1. wolframite-type MgWO4: HISS calculated maximum gap around the Fermi energy 5.725 eV, calculated electronic gap between occupied and empty levels 5.725 eV [observed: optical gap 4.17 eV (at an unstated temperature, by ultraviolet–visible spectroscopy, on a sample made by solid-state reaction)]